| Crystal | Symmetry | Theory | Remark | Result | lab value |
|---|---|---|---|---|---|
| Li3B3As2O9 | P21/c | r2SCANh | - | calculated smallest direct gap 5.44 eV; calculated Eg^SOC 5.36 eV; volumetric mass density 3.15 g cm⁻³; decomposition energy ΔEd (compound minus competing phases) 171 meV per atom | - |
| Mg2Zn3Te5 | C2 | DFT-r2SCAN | - | calculated smallest direct gap 2.26 eV | - |
| BaGe2O5 | Cmce | DFT-HSE06 | - | calculated smallest direct gap 3.98 eV; calculated Eg^SOC 3.97 eV | - |
| MgAg2GeS4 | I-4 | DFT-HSE06 | - | calculated smallest direct gap 2.46 eV; calculated Eg^SOC 2.45 eV; volumetric mass density 4.05 g cm⁻³; decomposition energy ΔEd (compound minus competing phases) -14 meV per atom | - |
| Ba4P2O | Pbca | DFT-HSE06 | - | calculated smallest direct gap 1.72 eV | - |
| Nd2CF2 | P-3m1 | DFT-HSE06 | 4f levels left out | calculated smallest direct gap 1.62 eV | - |
| potassium gold iodide K5AuI4 | I4/mmm | DFT-HSE06 | - | calculated smallest direct gap 3.65 eV | - |
| ZnIn2SnP4 | I-42m | DFT-HSE06 | - | calculated smallest direct gap 1.52 eV | - |
| Ti2Si2O7 | C2/m | DFT-PBEsol | - | calculated smallest direct gap 0.22 eV | - |
| barium calcium oxide Ba3CaO4 | Amm2 | PBE0 | - | calculated smallest direct gap 4.47 eV; volumetric mass density 5.36 g cm⁻³; decomposition energy ΔEd (compound minus competing phases) 97 meV per atom | - |
| Rb8SnO6 | P63cm | DFT-HSE06 | - | calculated smallest direct gap 2.53 eV | - |
| Ga2SbSe4 | P4/nnc | HSE06+D3 | - | calculated smallest direct gap 2.47 eV; volumetric mass density 5.53 g cm⁻³; decomposition energy ΔEd (compound minus competing phases) 7 meV per atom | - |
| aluminum vanadium oxide Al2V4O9 | P-3c1 | DFT-HSE06 | - | calculated smallest direct gap 2.22 eV | - |
| magnesium zinc oxide MgZn3O4 | Cm | DFT-HSE06 | - | calculated smallest direct gap 3.10 eV | MgZn3O4 (alloy, P63mc): band gap 3.83 eV (film, optical absorption) |
| barium magnesium titanium oxide Ba2MgTiO5 | Ima2 | r2SCAN+U | - | calculated smallest direct gap 3.23 eV | - |
| hafnium nickel tin half-Heusler | - | DFT-HSE06 | - | calculated smallest direct gap 1.50 eV; calculated Eg^SOC 0.40 eV | band gap 0.22 eV (half-Heusler, approximate, undoped) |